Simulation summary

Crystal, Symmetry, Method, Volume [Å³ per atom], experiment
Mo3Pt4Co, Cmm2, DFT (PBEsol), 14.5, -
M-niobia, "I4/mmm, tetragonal", DFT (r2SCAN), 14.2, volume = 14.29 Å³/atom (diffraction)